First-principles data

With PET-OMat-S (machine-learned potential), we obtain for La4PdPt3Si4 in C2 (-1% biaxial strain in the (001) plane) a volume of 22 Å³ per atom.
With PET-MAD-S 1.6 (machine-learned potential), we obtain for rhombohedral ordered Sn0.5Ge1.5C5 in R3m a volume of 10 Å³ per atom.
Calculations on cubic yttrium carbide Y4C3 in I-43d (at 1.5 GPa) with PET-OMat-S (machine-learned potential) yield a volume of 17 Å³ per atom.
Measurements on NiFe (P4/mmm) find a volume of 11.49 Å³/atom (diffraction). With LDA, we obtain for L10 NiFe a volume of 10 Å³ per atom.
Calculations on NiAgCu6 in P2/m (at 7.5 GPa) with r²SCAN+rVV10 yield a volume of 11 Å³ per atom.
With r²SCAN, we obtain for rhombohedral Pt4AsN7 in R3 a volume of 11 Å³ per atom.
With PET-OMat-S (machine-learned potential), we obtain for Au2CuSn in Fm-3m (at 4 GPa) a volume of 18 Å³ per atom.
Calculations on vanadium aluminum carbide MAX phase (-2.4% equibiaxial strain in (11-20)) with r²SCAN yield a volume of 11 Å³ per atom.